1. Ta3CN2 (R32): DFT (PBE) electronic density of states near the Fermi level (within about 0.4 eV) 0.422 states/eV per atom
2. C49-titanium disilicide(001) surface, 5.4 Å thick film: DFT (PBE) surface energy γ 1.70 J/m^2
3. In₂Ga₂SSe₃ (Cm, #8): PET-OMat-S+D3(BJ) (machine-learned potential) arithmetic mean of the Voigt and Reuss shear moduli 16.80 GPa, isotropic Young's modulus in the Voigt–Reuss–Hill (VRH) scheme 42.34 GPa, polycrystalline Poisson's ratio ν (Hill average) 0.260
4. SnGe₄STe₄(112̄0) surface (R3m, #160), 8.4 Å thick film: HSE06 hybrid DFT IP 4.93 eV
5. InGaPSb(112̄0) surface (P3m1, #156), 6.3 Å thick film: r2SCAN meta-GGA calculated E_g^dir 0.835 eV
6. Ir-Cu-Al compound IrCu₄Al₅ (P4/m, #83), neutral vacancy on the aluminum sublattice (8-fold site), simulation box of 30 atoms: revPBE electronic density of states near the Fermi level (within about 0.4 eV) 0.269 states/eV per atom
7. fcc potassium: DFT (PBE) average volume per atom 73.4 Å^3/atom; vs lab value: K (Im-3m): volume = 71.77 Å³/atom (66 K, diffraction)
8. InGaPAs(010) surface (Pm, #6), 18.3 Å thick film: DFT (PBE) IP 4.93 eV
9. lanthanum iron oxide (La₃FeO₆) (R3, #146): PET-OMat-S (machine-learned potential) arithmetic mean of the Voigt and Reuss shear moduli 41.15 GPa, isotropic Young's modulus in the Voigt–Reuss–Hill (VRH) scheme 109.7 GPa, stiffness matrix element C11 212.0 GPa, stiffness matrix element C12 123.8 GPa, stiffness matrix element C13 70.41 GPa, stiffness matrix element C33 114.9 GPa
10. K-Ni-In compound KNi₂In₉ (P6/mmm, #191): DFT-LDA average volume per atom 22.7 Å^3/atom; vs lab value: volume = 23.64 Å³/atom (293 K, diffraction)
11. CoPtSi2 (Pmc21), (010) surface, 17.7 Å film: DFT (PBE) electronic density of states near the Fermi level (within about 0.2 eV) 0.296 states/eV per atom
12. AuCu3-type YIn₃: DFT (PBE) average volume per atom 25.2 Å^3/atom; vs lab value: volume = 24.33 Å³/atom (diffraction)
13. mercury zinc sulfide (HgZnS₂) (P6₃mc, #186), (101̄0) face, 6.8 Å thick film: r2SCAN meta-GGA CBM depth below vacuum 4.45 eV
14. Nb4P4SeS3 (C2): SevenNet-0 (machine-learned potential) average volume per atom 17.2 Å^3/atom
15. tetragonal potassium bifluoride, neutral vacancy on the potassium sublattice, simulation box of 32 atoms: BLYP net spin magnetization integrated over the cell 1 μ_B, maximum local spin moment 0.084 μ_B
16. NiAs2O6 (P-31m), neutral As vacancy, 27-atom cell: DFT (PBE) (remark: doubtful: the moment doesn't fit the electron count, so bands are partly filled on this k-mesh) net spin magnetization integrated over the cell 6.472 μ_B, maximum local spin moment 1.231 μ_B
17. BiSb₃Te₆ (Cm, #8), neutral bismuth on the tellurium site (next to 2 Sb), 30-atom supercell, referenced to the pure elements: PBE+D3(BJ) formation energy E_f 0.11 eV
18. ScGe2SbSe5, Bi substituting for Se (next to 6 Ge) in a sheet, 5% Bi: DFT (PBEsol) calculated largest E_g near the Fermi energy 0.489 eV, calculated ε(lowest unoccupied) − ε(highest occupied) 0.000 eV
19. nickel (Fm3̄m, #225): DFT (PBEsol) (remark: doubtful) direction-averaged Drude plasma frequency 7.200 eV; vs lab value: plasma energy = 4.9 eV
20. zinc sulfide (Imm2, #44), at a (110) biaxial strain of +0.75%: PBE0@PBE calculated largest E_g near the Fermi energy 4.041 eV, calculated ε(lowest unoccupied) − ε(highest occupied) 4.041 eV; vs lab value: unstrained ZnS (zincblende, F-43m): band gap = 3.85 eV (19 K, measured value quoted from literature)
21. In6Ga2Se5S3 (P3m1), Pb substituting for In (site 4 of 6), 16.7% Pb: PBE+D3(BJ) calculated ε(lowest unoccupied) − ε(highest occupied) 0.000 eV
22. ZrSSe (P3m1, #156), sheet, thickness of 5 layers: HSE06@PBE (remark: doubtful: differences from other cells or methods may come from unequal k-meshes, smearings or other settings) IP 6.24 eV
23. titanium dioxide(B) (C2/m, #12), (100) face, 17.5 Å thick film: DFT (PBEsol) (remark: doubtful: a label or description may not fit the structure that was computed) IP 6.09 eV; vs lab value: TiO2 (phase not stated): ionisation energy = 7.3 eV
24. GeSi₃(010) surface (Imm2, #44), H-terminated 6.4 Å slab: r2SCAN meta-GGA (remark: doubtful: it includes the strain energy of another functional's geometry) E_surf with the bulk solid and H₂ molecules as reference states 0.215 J/m^2
25. ZnGeBr6 (R3): PBE+D3(BJ) formation energy from the elements -0.82 eV/atom
26. Ga₄PN₃ (Cm, #8): DFT (PBEsol) (remark: doubtful: it relaxed to a cell whose proportions differ from the given one's by over 8%) electronic density of states near the Fermi level (within about 0.4 eV) 0.100 states/eV per atom, mixing enthalpy with respect to R3̄m GaP and R3̄m GaN 73.79 meV per atom
27. PbS (P63mc), (10-10) surface, 7.1 Å film: PW91 (remark: doubtful: it includes the strain energy of another functional's geometry) surface energy γ 0.25 J/m^2
28. SiGe (Cm, #8): DFT-LDA cell length a 14.48 angstrom, b 3.883 angstrom, cell parameter along the c axis 9.285 angstrom
29. W₂SSe₃ (C2/m, #12), sheet, thickness of 2 layers: optB88-vdW hole effective mass m_h* harmonically averaged over directions 1.095 mₑ
30. L11 CoPt: DFT (PBE) cell length a 2.705 angstrom, cell parameter along the c axis 12.92 angstrom, calculated density 15.46 g/cm^3, mean NN distance 2.660 angstrom, shortest nearest-neighbor distance 2.660 angstrom; vs lab value: CoPt (P4/mmm): density = 15.5 g/cm³ (permanent magnet grade)
31. Mo3CrN4 (P-6m2): DFT (PBEsol) (remark: doubtful) electronic density of states near the Fermi level (within about 0.2 eV) 0.534 states/eV per atom
32. W₃GeSi₅(010) surface (Fmm2, #42), 13.8 Å thick film: r2SCAN meta-GGA work function φ 4.29 eV